Simulation summary

Formula, Symmetry, System, Functional, Remark, Result, lab value
InAl2P3 (indium aluminum phosphide), I-4m2, -, PBEsol on HSE06 bands + SOC, -, "one-third of the trace of the electron mobility tensor at 300 K 386.8 cm² V⁻¹ s⁻¹; electron mobility in the ab plane at 300 K 332.5 cm² V⁻¹ s⁻¹; electron mobility (∥ c, 300 K) 495.3 cm² V⁻¹ s⁻¹; mean μe in the strained plane at 300 K 332.5 cm² V⁻¹ s⁻¹; cross-plane electron mobility (normal to the strained plane, 300 K) 495.3 cm² V⁻¹ s⁻¹; hole mobility at 300 K averaged over x, y and z 174.2 cm² V⁻¹ s⁻¹", -
intermetallic LiIr, P-6m2, -, OFR2, -, average volume per atom 13.2 Å³/atom, volume 13.36 Å³/atom (diffraction)
Al7P2Sb5, R3m, -, HISS+SOC, -, calculated band gap 0.99 eV, -
MgPbSe2 (magnesium lead selenide), P-3m1, -, N12-SX, -, calculated direct band gap 1.403 eV; directionally averaged hole effective mass (harmonic mean) 0.274 mₑ, -
BaMgSi3 (barium magnesium silicide), I-4m2, -, HISS, without LO-TO splitting, highest Γ-point phonon frequency 341 cm⁻¹, -
intermetallic ScCu4In, F-43m, -, PBEsol, -, formation enthalpy -0.29 eV per atom, -
Cs2AgRhCl6 (cesium silver rhodium chloride), P-3m1, (10-10) in-plane biaxial strain of -1%, DD-RSH-CAM+SOC, -, calculated direct band gap 5.079 eV, -
KLaSe2, P63/mmc, -, PBEsol, -, average volume per atom 31.4 Å³/atom, -
ordered Cs0.5Rb0.5VAs2, F-43m, -, PBEsol+DMFT, -, largest long-lived d-shell local moment in the paramagnetic state 0.282 Bohr magnetons; maximum instantaneous local moment of a d shell 1.862 Bohr magnetons; effective mass enhancement 1.282, -
Al4GaInN3P3, Cm, under uniaxial strain of -1.5% in the [100] direction, r²SCAN, -, lowest q = 0 optical phonon frequency ν_opt (minus sign if imaginary) 97.40 cm⁻¹, -
Ni2Y2CSi2, C2/m, at 1.5 GPa, r²SCAN, -, cell length a 10.77 Å; unit-cell parameter b 3.888 Å; c lattice constant 6.758 Å; theoretical density 5.643 g/cc; average distance from each atom to its closest neighbor 2.155 Å; d_avg (Ni site to first-shell neighbours) 1.812 Å, -
WC-type zirconium monosulfide, -, (10-10) in-plane biaxial strain of +2%, rMS-RPBEl, -, average volume per atom 18.3 Å³/atom, unstrained ZrS (P4/nmm): volume 19.88 Å³/atom (diffraction)